First-principles data

Within r²SCAN+rVV10, LaRuSi in P4/nmm is found to have a magnetization M of 0.00 μB/atom.

BaInIO6 in P312, No. 149 was studied in DFT (r2SCAN), where its magnetization M equals 0.00 μB/atom.

Ca2Mn3O8 in C2/m was studied in DFT (r2SCAN), where its B_0 equals 147 GPa. Experiment gives it a bulk modulus of 130 GPa (monoclinic layered, 120 K, high-pressure neutron powder diffraction).

WBe8Sn3Si4P16 in I-4, No. 82 was studied in DFT (r2SCAN), where its volume per atom equals 18.1 Å³ per atom.